First-principles data

At the r2SCAN+D3(BJ) level, alpha-beryllium dichloride (space group Ibam) shows a volume per atom of 21.6 A^3/atom. Experimentally, BeCl2 (Ibam) has a volume of 22.58 Å³/atom (diffraction).